First-principles data

crystal, symmetry, case, method, remark, total (electronic + ionic) dielectric constant, experiment
PdCaF6, #225, +3% biaxial strain in the (111) plane, r²SCAN+D3(BJ), -, 4.5, -
KTaO3, R-3, -, DFT (r2SCAN), doubtful: two programs disagree under PBEsol, 9.8, "KTaO3 (cubic perovskite, Pm-3m): static permittivity = 4000 (ceramic, 10 K, LCR meter dielectric spectroscopy)"
Mg3CaO2S2, #5, -, DFT (r2SCAN), -, 10.3, -
PbRhNb, #216, -, DFT (LDA), doubtful, 35.3, -